Computed values

At the SevenNet-0 (machine-learned potential) level, wurtzite zinc sulphide shows a lowest optical phonon at the zone centre (negative if imaginary) of 79.35 cm⁻¹.

At the GFN1-xTB (tight binding) level, GeSi [P3m1, #156] ([0001] axis strained uniaxially by +1.5%) shows a lowest optical phonon at the zone centre (negative if imaginary) of 38.86 cm⁻¹.

According to PBE, D022 titanium trialuminide ([110] axis strained uniaxially by -2.4%) has a lowest optical phonon at the zone centre (negative if imaginary) of 197.5 cm⁻¹.

At the PET-OMAD-S (machine-learned potential) level, Mo₆SbTe₈ [R3̄, #148] shows a lowest optical phonon at the zone centre (negative if imaginary) of 33.41 cm⁻¹.

At the r2SCAN+D3(BJ)-ATM level, rock-salt ZnO [Fm-3m] (+1% biaxial strain in the (001) plane) shows a lowest optical phonon at the zone centre (negative if imaginary) of 212.6 cm⁻¹.

According to PET-OMat-S+D3(BJ) (machine-learned potential), GaInSe₂ [R3m, #160] (+3% biaxial strain parallel to (0001), zero out-of-plane strain) has a lowest optical phonon at the zone centre (negative if imaginary) of 40.18 cm⁻¹.

According to SevenNet-l3i5 (machine-learned potential), Ba₃HfO₉Ti₂ [P4/mmm, #123] has a lowest optical phonon at the zone centre (negative if imaginary) of -281.6 cm⁻¹.

At the PBE level, Ca₃In [Fm3̄m, #225] shows a lowest optical phonon at the zone centre (negative if imaginary) of 80.39 cm⁻¹.

At the PBEsol level, marcasite-type iron diphosphide [Pnnm, #58] (biaxial ε_∥ = +3%, (001) plane) shows a lowest optical phonon at the zone centre (negative if imaginary) of 200.2 cm⁻¹.

At the CHGNet 0.3.0+D3(BJ) (machine-learned potential) level, ε-gallium(II) selenide shows a lowest optical phonon at the zone centre (negative if imaginary) of 16.88 cm⁻¹.

At the EAM (force field) level, PdAl2 [Fm-3m] shows a lowest optical phonon at the zone centre (negative if imaginary) of 206.1 cm⁻¹.

At the PBE+D3(BJ) level, In₄SSe₃ [P3m1, #156] shows a lowest optical phonon at the zone centre (negative if imaginary) of 18.03 cm⁻¹.

According to PBE, CaZnO2 [P-4m2] has a lowest optical phonon at the zone centre (negative if imaginary) of 102.8 cm⁻¹.

At the PET-OMat-S (machine-learned potential) level, BiCuOSe [P4/nmm, #129] (at 2.5 GPa) shows a lowest optical phonon at the zone centre (negative if imaginary) of 53.92 cm⁻¹.

At the PET-OMat-S (machine-learned potential) level, CoNi₄Pd₂Pt [P4mm, #99] shows a lowest optical phonon at the zone centre (negative if imaginary) of 104.7 cm⁻¹.

At the vdW-DF-cx level, CdCl2-type cobalt(II) chloride [R3̄m, #166] ([112̄0] axis strained uniaxially by +0.8%) shows a lowest optical phonon at the zone centre (negative if imaginary) of 161.3 cm⁻¹.

According to AM05, copper aluminum telluride [P3m1, #156] has a lowest optical phonon at the zone centre (negative if imaginary) of 34.97 cm⁻¹.

According to PET-OMAD-S (machine-learned potential), Cd₆Mg₂S₃Se₅ [R3m, #160] has a lowest optical phonon at the zone centre (negative if imaginary) of 29.67 cm⁻¹.

According to PET-OMat-S (machine-learned potential), Al₃Ga₂Ni₅ [P4/mmm, #123] has a lowest optical phonon at the zone centre (negative if imaginary) of 80.51 cm⁻¹.

According to PET-MAD-S 1.6 (machine-learned potential), C₄Nb₂TaTi [P2/m, #10] ([010] axis strained uniaxially by +1.2%) has a lowest optical phonon at the zone centre (negative if imaginary) of 102.3 cm⁻¹.

At the MACE-MPA-0+D3(BJ) (machine-learned potential) level, PbGeCO [P3m1] shows a lowest optical phonon at the zone centre (negative if imaginary) of 54.41 cm⁻¹.

According to PBE+D3(BJ), 1T-hafnium disulphide (biaxial ε_∥ = +1.5%, (0001) plane) has a lowest optical phonon at the zone centre (negative if imaginary) of 148.1 cm⁻¹, a mean electronic relative permittivity of 8.631 and a long-wavelength refractive index (mean over directions) of 2.938. Experiment gives unstrained HfS2 (P-3m1) an electronic permittivity of 6.2 (in the basal plane) and a refractive index of 2.49.

According to SevenNet-0 (machine-learned potential), Al₂H₈KRb [Cmmm, #65] (remark: doubtful) has a lowest optical phonon at the zone centre (negative if imaginary) of 24.85 cm⁻¹.

At the optB88-vdW level, 1T-titanium diselenide (at 1.5 GPa) shows a lowest optical phonon at the zone centre (negative if imaginary) of 127.5 cm⁻¹.

At the PET-OMat-S (machine-learned potential) level, BiIn₂SbTe₄ [C2/m, #12] shows a lowest optical phonon at the zone centre (negative if imaginary) of 37.50 cm⁻¹.

According to PBE, LiMg [P6̄m2, #187] (biaxial ε_∥ = +1.5%, (101̄0) plane) has a lowest optical phonon at the zone centre (negative if imaginary) of 122.2 cm⁻¹.

At the LDA level, Cd₂IP [P3m1, #156] (biaxial ε_∥ = -2.4%, (0001) plane) shows a lowest optical phonon at the zone centre (negative if imaginary) of 27.45 cm⁻¹.

At the PET-OMAD-S (machine-learned potential) level, GaSb [P4/mmm] (at 6 GPa) shows a lowest optical phonon at the zone centre (negative if imaginary) of 84.43 cm⁻¹.

According to MACE-MPA-0 (machine-learned potential), Cs₂N₂SZn₃ [P6/mmm, #191] has a lowest optical phonon at the zone centre (negative if imaginary) of -142.2 cm⁻¹.

At the MACE-MPA-0 (machine-learned potential) level, barium hexafluorogermanate [R3̄m, #166] shows a lowest optical phonon at the zone centre (negative if imaginary) of 27.40 cm⁻¹.

At the PBE level, HgTe [P3221] shows a lowest optical phonon at the zone centre (negative if imaginary) of 16.07 cm⁻¹.

According to PBEsol, Al₄AsP₃ [Amm2, #38] has a lowest optical phonon at the zone centre (negative if imaginary) of 81.65 cm⁻¹, a mean electronic relative permittivity of 8.621 and a long-wavelength refractive index (mean over directions) of 2.936.